Crystal, Space group, Theory, Calculated electronic band gap [eV], observed
monoclinic NbTe2, C2/m, r²SCAN+rVV10, 0.00, "band gap 0 eV (a metal, no gap)"
IrTa4B4, C2/m, DFT-PBE, 0.00, -
Lu2SrO2F4, Pm, hybrid DFT (HSE06), 5.14, -
BaCsICl2, Pnma, DFT-PBE, 4.27, -
monoclinic LiBO2, -, DFT-PBE, 5.24, optical gap 7.56 eV (vacuum-UV transmission cutoff)
PbNaF3, Cmcm, hybrid DFT (HSE06), 5.16, -
MgAl2ZrN4, R3m, hybrid DFT (HSE06), 1.68, -
ScTaAl3C4, P-6m2, DFT-PBE, 0.00, -
Lu2B4O12C2, C2, hybrid DFT (HSE06), 5.33, -
Na2CaSc2S5, R3m, hybrid DFT (HSE06), 1.67, -
HgF2, P-6m2, G0W0 with spin-orbit coupling, 2.21, -
ScSbO3, P63mc, hybrid DFT (HSE06), 3.80, -
MnTcO3, R-3, r²SCANh, 2.43, -
Bi2O2Se, C2/m, hybrid DFT (HSE06), 1.58, -
Al2ScCON, R-3m, DFT (r2SCAN), 0.43, -
AuLuSe2, Pnnm, hybrid DFT (HSE06), 1.72, -
CrAg3O4F, P-43m, hybrid DFT (HSE06), 2.47, -
AlAgS2, P3m1, DFT-PBE, 1.71, "AlAgS2 (chalcopyrite, I-42d): band gap 3.13 eV"
RuCs2Cl6, I4/mmm, r²SCAN+rVV10, 0.39, -
NaCl-type BaTe, -, hybrid DFT (HSE06), 2.30, -
SrCa2Br6, Pbcn, r²SCAN+rVV10, 5.08, -
Al6NiSc, R-3m, DFT (r2SCAN), 0.00, -
Re3BC, P-3m1, DFT (r2SCAN), 0.00, -
AlHgTi6N2, Fm-3m, DFT (r2SCAN), 0.00, -